DFT results

- Bi2RuCoO6 [C2/m, no. 12], at a pressure of 3 GPa: HSE06 (remark: doubtful) largest spin moment on one atom 2.578 μB
- manganese bromide [C2/m, no. 12], applied [010]–[001] shear of +4.5%: LDA largest spin moment on one atom 4.690 μB, energy relative to the unstrained cell 1.217 meV/atom, shear stress 0.348 GPa [experiment: unstrained MnBr2 (CdI2 type, P-3m1): ordered moment = 5 μB (for Mn)]
- Li4MnCo3O8 [R-3m], -2% biaxial strain in the (0001) plane: HSE06 largest spin moment on one atom 1.920 μB
- rubidium tetrachloroferrate(III) [P4/mmm, no. 123]: r2SCAN largest spin moment on one atom 3.821 μB
- Co4Ta2O9 [P-3c1, no. 165]: PBE+U largest spin moment on one atom 2.730 μB [experiment: ordered moment = 2.74 μB (single crystal, for Co, single-crystal neutron diffraction at 15 K)]
- ScAu2FeO4 [C2/m], +1% biaxial strain in the (001) plane: vdW-DF-cx largest spin moment on one atom 3.856 μB
- NaScMn2O4 [P4/nmm, no. 129]: r2SCAN largest spin moment on one atom 4.350 μB
- Ag2MnCrF7 [Imma]: PBE+U largest spin moment on one atom 4.670 μB
- Sr2HfMnO6 [P4/mmm, no. 123], +1.5% strain applied along the [100] axis: PBE (remark: not the ground state) largest spin moment on one atom 2.748 μB
- Sr2Mn2VF12 [P-1, no. 2]: PBE+U largest spin moment on one atom 4.660 μB
- Li4Rh3CoO8 [P-1]: r2SCAN largest spin moment on one atom 2.790 μB
- CoC2N2S2, 2D sheet: rSCAN largest spin moment on one atom 0.824 μB